DFT results

With PET-OMat-S (machine-learned potential), we obtain for Mn₂Fe₂Ni (Fmm2) a bulk modulus B of 157 GPa.
Calculations on InGa2BAs4 (P3m1) with GGA-PBE yield a D(E) averaged from about 0.2 eV below to about 0.2 eV above EF of 0.050 states/eV per atom.
With PET-OMAD-S (machine-learned potential), we obtain for NbTiN2 (P-6m2) (remark: without LO-TO splitting) a maximum zone-center phonon frequency (no LO-TO splitting) of 685 1/cm.
With r²SCAN, we obtain for Mg2Cd2SSeTe2 (Pmm2) (-1% biaxial strain in the (001) plane) (remark: doubtful) a direction-averaged hole mass mh (harmonic mean) of 0.370 m_e.
Calculations on Li₆Se₂ClI (P4/mmm) with MACE-MPA-0 (machine-learned potential) yield an E_f of -1.23 eV per atom.
With GGA-PBEsol, we obtain for Nb5N6 (P63/mcm) (+3% biaxial strain in the (0001) plane, other dimensions held) a D(E) averaged from about 0.4 eV below to about 0.4 eV above EF of 0.334 states/eV per atom, a strain energy per atom of 39.55 meV per atom and an average in-plane stress (σxx + σyy)/2 (tensile > 0) of 18.34 GPa.
Calculations on an atomically thin sheet of TiSe₂ with r2SCAN+D3(BJ) (remark: doubtful) yield a D(E) averaged from about 0.2 eV below to about 0.2 eV above EF of 0.192 states/eV per atom.
With LDA, we obtain for RuPdIrSi₆ (P3m1) an E_f of -0.40 eV per atom.
With GGA-PBE, we obtain for cubic perovskite RbCdCl₃ a minimum optical phonon frequency ω_min at the Γ point (imaginary modes negative) of 37.10 1/cm.
Calculations on beta-Si₃N₄ (P6₃/m) (+2.4% biaxial strain in the (0001) plane) with HSE06@PBE yield a calculated Eg (direct) of 5.937 eV. As measured, unstrained Si3N4 (Fd-3m) has a band gap of 5.05 eV.
With GGA-PBEsol, we obtain for ScTaO₄ (P4̄m2) a direction-averaged hole mass mh (harmonic mean) of 1.201 m_e.
With GGA-PBEsol, we obtain for TaNbO5 (Pm) an average volume per atom of 13.8 Å³ per atom.
Calculations on ZnSO₄ (I4̄) with TPSS yield an electron effective mass m* of 0.61 m_e.
With PBE+D3(BJ), we obtain for SrAu₂ (P6/mmm) a D(E) averaged from about 0.2 eV below to about 0.2 eV above EF of 0.317 states/eV per atom, an average Fermi velocity of 8.206 10⁵ m/s, a G_VRH of 20.57 GPa, an aggregate Young's modulus Y (VRH) of 55.22 GPa, an elastic stiffness constant C11 of 118.8 GPa and an elastic stiffness constant C12 of 88.17 GPa.
With PBE+U, we obtain for CsYCoF6 (P21/m) an average volume per atom of 16.9 Å³ per atom.
With HSE06@PBE, we obtain for a sheet of W2Se3Te (-3% uniaxial strain in its plane, at right angles to a shortest lattice vector) (remark: doubtful) an E_vac − E_CBM of 3.35 eV.